compound & space group & system & functional & remark & result & expt. \\
\hline
tetragonal Cs$_{2}$FeBrF$_{6}$ & I4/mmm & - & r²SCAN & - & volume 20 Å³ per atom & - \\
rhombohedral Hf$_{3}$PtS$_{4}$Te$_{4}$ & R3m & - & r²SCAN & doubtful: the gap is so narrow that the bands may be crossed or inverted & theoretical band gap 0.1 eV & - \\
PbLaAgSe3 & P21/m & - & r²SCAN & - & volume 28 Å³ per atom & - \\
rhombohedral La$_{2}$Co$_{3}$Ga intermetallic & R$\bar{3}$m & - & r²SCAN & - & density of states within about 0.2 eV of the Fermi level 0.469 states/eV per atom & - \\
hexagonal molybdenum cobalt boride (MoCo$_{3}$B$_{2}$) & P6/mmm & - & HSE06 & - & lowest optical phonon at the zone centre (negative if imaginary) 75.82 cm⁻¹ & - \\
triclinic CuFeBr$_{2}$I$_{2}$ & P1 & +2% biaxial strain in the (001) plane, other dimensions held & GGA-PBEsol & - & hole mass (harmonic mean over directions) 1.285 m_e; largest spin moment on one atom 3.476 μB; energy relative to the unstrained cell 1.058 meV/atom; mean in-plane stress, positive in tension 0.245 GPa & - \\
La2NiSb & Pnma & -2% uniaxial strain along [001] & r²SCAN & - & lattice constant a 8.320 Å; lattice constant b 4.619 Å; lattice constant c 11.51 Å; density 6.884 g/cm³; mean distance to the nearest neighbour 2.716 Å; shortest distance from La to its first shell of neighbours 2.651 Å & La2NiSb (Pnma): a = 8.256, b = 4.522, c = 11.955 Å (powder and single-crystal X-ray diffraction, on the paper's own axes) \\
tetragonal FeCo$_{5}$Li$_{2}$ intermetallic & I4/mmm & - & GGA-PBEsol & - & volume 11 Å³ per atom & - \\
tetragonal Sr$_{2}$CoPd$_{3}$Zn$_{4}$ intermetallic & P$\bar{4}$m2 & - & MS-PBEl & - & net moment 0.2 μB per atom & - \\
monoclinic Y$_{2}$O$_{3}$ & - & +4.5% biaxial strain in the (010) plane, other dimensions held & GW (G0W0@HSE06) & - & theoretical band gap 5.9 eV & unstrained Y2O3 (Ia-3): optical gap 5.61 eV (polycrystal, Tauc analysis of the UV absorption edge) \\
tetragonal K$_{2}$MgCl$_{2}$I$_{2}$ & I4/mmm & at 0.5 GPa & G0W0+BSE & - & reflectance at 589 nm 8.966 %; refractive index at 589 nm 1.855 & - \\
GdPd2In3 & P6/mmm & - & MGGAC & - & net moment 1.2 μB per atom & - \\
tetragonal potassium manganese antimonide (KMnSb) & P4/nmm & - & PBEsol+U+SOC & - & theoretical smallest direct gap 1.057 eV & - \\
tetragonal CrPt$_{2}$Cd intermetallic & P4/mmm & - & GGA-PBEsol & - & volume 15 Å³ per atom & - \\
trigonal BaPtTeS$_{6}$ & P312 & - & MACE-MPA-0 (machine-learned potential) & - & lowest optical phonon at the zone centre (negative if imaginary) 11.24 cm⁻¹ & - \\
Mn3Al5 & Cmmm & +1.5% biaxial strain in the (001) plane, other dimensions held & GGA-PBEsol & - & net moment 0.0 μB per atom & - \\